Computed values

Formula	Symmetry	Theory	Bulk modulus [GPa]	observed
TiSiC2	P3m1	PET-OMat-S (machine-learned potential)	175	-
SrFCl	P4/nmm	SevenNet-l3i5 (machine-learned potential)	48	bulk modulus 53.7 GPa
C5Si	P-3m1, #164	PBEsol	320	-
Ag	-	SevenNet-0 (machine-learned potential)	91	bulk modulus 103.6 GPa